compound, space group, system, method, mean atomic volume [Å³ per atom], experiment
CrWPt8Pd2, Fmmm, -, DFT (r2SCAN), 15.0, -
AgLaSn, P4/nmm, -, MACE-MPA-0 (machine-learned potential), 27.5, -
Zn2SiO4, I-42m, -0.5% uniaxial strain along [001], DFT (LDA), 11.6, unstrained Zn2SiO4 (R-3): volume 12.46 Å³/atom (diffraction)
Lu2Se3, R-3c, -, B3PW91, 27.5, -